The (111) facet of aluminium (Al) (slab thickness = 13.8 Å) was studied in WC, where its mean density of states in a window of roughly ±0.2 eV centred on E_F equals 0.436 states/eV per atom.

Within DFT-PBE, a 2D sheet of Ge₄Te₃Se is found to have a CBM depth below vacuum of 3.44 eV.

Within PBE0@PBE, monoclinic zirconium(IV) sulfide (ZrS₂) (P2₁/c) is found to have a calculated smallest valence-to-conduction band gap at the same k-point of 2.580 eV.

tetragonal intermetallic Mn₂ZnAl (P4/mmm) was studied in DFT (LDA) (remark: doubtful: it includes the strain energy of another functional's geometry), where its ΔH_f equals -0.01 eV atom⁻¹.

A Ge-for-Bi substitution (GeBi) in orthorhombic intermetallic K₂AgBi (Cmcm) (doped with 12.5% germanium) was studied in DFT-PBE, where its total magnetic moment per cell equals 1 Bohr magnetons and its maximum local spin moment equals 0.216 Bohr magnetons.

The (010) facet of monoclinic GST-225 (Ge₂Sb₂Te₅) (Cm) (slab thickness = 6.0 Å) was studied in DFT-r2SCAN, where its surface formation energy equals 0.10 J/m².

orthorhombic intermetallic ScNb₃Re₂ (Imm2) was studied in DFT-PBE, where its cell volume per atom equals 18.2 Å³ per atom.

MnP-type zirconium monotelluride (100) (slab thickness = 11.1 Å) was studied in optB88-vdW (remark: doubtful: it includes the strain energy of another functional's geometry), where its surface formation energy equals 1.43 J/m².

Within PBE+D3, monoclinic In₂TeSe (Cm) (remark: doubtful: it includes the strain energy of another functional's geometry) is found to have a ΔH_f of -0.45 eV atom⁻¹.

CsCl-type FeCo (110) (slab thickness = 4.0 Å) was studied in DFT-PBE, where its spin polarisation of the electronic states near the Fermi level equals -60.14 % and its maximum local spin moment equals 2.842 Bohr magnetons.

Within MACE-MPA-0 (machine-learned potential), monoclinic carborundum (SiC) (Cm) is found to have a cell volume per atom of 10.8 Å³ per atom. Experimentally, SiC (R3m) has a volume of 10.35 Å³/atom (diffraction).

cubic sodium tantalum niobium oxide (Na₂TaNbO₆) (Fm3̄m) was studied in DFT-PBEsol, where its electron effective mass m* equals 0.39 mₑ.